Computed values

Within SOGGA, the (100) surface of Mn2FeNi [I-4m2] (5.2 Å film) (remark: doubtful) is found to have a N(E) within ~0.2 eV of EF of 1.283 states/eV per atom, a spin polarisation near the Fermi level of 4.31 % and a max. atomic spin moment ms of 3.214 μB.
The (010) face of Mg₂O₃Zn [Cmmm, no. 65] (film 12.7 angstroms in thickness) was studied in r2SCAN+rVV10, where its CBM depth below vacuum equals 2.39 eV.
The (11-20) face of ClHYZr [R3m, no. 160] (film 5.3 angstroms in thickness) was studied in optB88-vdW, where its calculated energy gap equals 0.00 eV.
Within PBEsol, AlBaCa₂ [P2₁/m, no. 11] is found to have a N(E) within ~0.4 eV of EF of 1.035 states/eV per atom.
Within PET-OMAD-S (machine-learned potential), the (001) surface of YMoN3 [C2/c] (5.8 Å film) is found to have a γ_surf of 1.25 J/m^2.
BCo [Pnma, no. 62] was studied in PBEsol, where its V/N equals 7.5 Å³/atom. In the lab, it shows a volume of 7.86 Å³/atom (diffraction).
The point defect La_Nb in KNbO₃ [Pm, no. 6] (1 in every 6 substituted) was studied in LDA, where its cell spin magnetic moment equals 1.999 μB and its max. atomic spin moment ms equals 0.548 μB.
The point defect V_P[0] (site 4 of 4) in AsGa₆P₄Sb [P3m1, no. 156] (36-atom supercell) was studied in PBEsol+D3(BJ), where its calculated energy separation between the highest filled and lowest empty states equals 0.000 eV.
Within PBEsol, ordered Sn₀.₄Ge₀.₆S₀.₄Se₀.₆ [Cm, no. 8] is found to have a formation enthalpy of -0.33 eV atom⁻¹.
Within PBEsol+D3, Ca2Cu4SiGe [P-3m1] (remark: doubtful: it includes the strain energy of another functional's geometry) is found to have a formation enthalpy of -0.26 eV atom⁻¹.
Within PBEsol, Ga₃Ge₂RuY₃ [P-62m, no. 189] is found to have a lowest q = 0 optical phonon frequency ν_opt (minus sign if imaginary) of 107.6 cm^-1.
The point defect Zn_Tl in AlF₆NaTl₂ [Fm-3m, no. 225] (1 in every 8 substituted) was studied in HSE06, where its substitutional energy equals 2.05 eV.
Within PBEsol, the (100) face of BaBi₂Mn₂ [I4/mmm, no. 139] (film 4.5 angstroms in thickness) (remark: not the ground state) is found to have a N(E) within ~0.2 eV of EF of 0.812 states/eV per atom, a spin polarisation near the Fermi level of -32.69 % and a max. atomic spin moment ms of 3.662 μB.
Within PBEsol, the (100) face of BaGe₂IrRu [I-4m2, no. 119] (film 12.8 angstroms in thickness) is found to have an E_vac − EF of 3.83 eV.
Within r2SCAN+D3(BJ)-ATM+SOC, a sheet of W2S3Te [P2/m] (2 layers) is found to have a CBM depth below vacuum of 4.49 eV.
A neutral O vacancy (next to 2 Ti) in Sr3TaTi2O9 [P-3m1] (30-atom cell) was studied in r2SCAN+D3(BJ)-ATM, where its N(E) within ~0.4 eV of EF equals 0.285 states/eV per atom.
Within LDA, a (001) slab of Ni₄Pt₅ (approx. thickness: 8 Å, orientation: {210} (parent cubic basis)) is found to have a N(E) within ~0.2 eV of EF of 1.824 states/eV per atom, a spin polarisation near the Fermi level of -37.27 % and a max. atomic spin moment ms of 0.658 μB.
Within r2SCAN+D3(BJ), a two-dimensional structure of Mo₂S₁₀Sn₂W [Cm, no. 8] (1L) is found to have a CBM depth below vacuum of 5.47 eV.
ordered Ca₃Sn₀.₂₅Si₀.₇₅O [Pm, no. 6] was studied in r²SCAN, where its formation enthalpy equals -1.68 eV atom⁻¹.
Within LDA, S₆Sr [C2/c, no. 15] is found to have a calculated energy gap of 0.86 eV.
Within PET-OMat-S (machine-learned potential), CrN₆Ti₅ [C2/m, no. 12] (remark: not the ground state) is found to have a B0 of 262 GPa.
La₂O₅Sr₂ [Cmce, no. 64] was studied in MACE-MPA-0 (machine-learned potential), where its lowest q = 0 optical phonon frequency ν_opt (minus sign if imaginary) equals 57.75 cm^-1.
AlNiRu [Cmcm, no. 63] was studied in MACE-MPA-0 (machine-learned potential), where its V/N equals 12.9 Å³/atom.
The (100) face of Ir₂La₅Zn₅ [C2/m, no. 12] (film 17.2 angstroms in thickness) was studied in MS-PBEl, where its N(E) within ~0.2 eV of EF equals 0.857 states/eV per atom.
La₂Pt₂Sn [P2/m, no. 10] was studied in r²SCAN, where its a equals 4.329 Å, its b-axis lattice constant equals 3.876 Å, its cell parameter along the c axis equals 7.829 Å, its crystal density equals 10.35 g cm⁻³, its average distance from each atom to its closest neighbor equals 2.895 Å and its mean interatomic distance between platinum and its 9 nearest neighbouring atoms equals 3.028 Å.
ordered Cd₀.₂Hg₀.₈Se₀.₂Te₀.₈ [Imm2, no. 44] was studied in Stillinger-Weber (force field), where its B0 equals 44 GPa.
Within rev-vdW-DF2, Cd5Hg3O8 [P1] is found to have a formation enthalpy of -0.87 eV atom⁻¹.
Within r2SCAN+rVV10+SOC, Ge₄Pt₃Sr₂Zn [P-4m2, no. 115] is found to have a N(E) within ~0.4 eV of EF of 0.398 states/eV per atom.
Within HSEsol, the (110) face of SnTi₃ [Cmcm, no. 63] (film 5.0 angstroms in thickness) is found to have a N(E) within ~0.2 eV of EF of 1.172 states/eV per atom.
Within PBEsol, the point defect Ta_Zr (8-fold site) in NiSb₃Zr₅ [P6₃/mcm, no. 193] (1 in every 20 substituted) is found to have a N(E) within ~0.4 eV of EF of 0.645 states/eV per atom.
Within PBEsol, a neutral C interstitial in CuMn2Ge2 [Pmma] (30-atom cell, from the pure elements) is found to have an E_f of 1.77 eV.
Within r²SCAN, the (110) face of ordered W₀.₅Mo₀.₅Ge₂ [P4/mmm, no. 123] (film 7.0 angstroms in thickness) is found to have an average distance from each atom to its closest neighbor of 2.572 Å, a geometric slab thickness excluding atomic radii of 4.921 Å and a separation of the closest pair of atoms of 2.536 Å.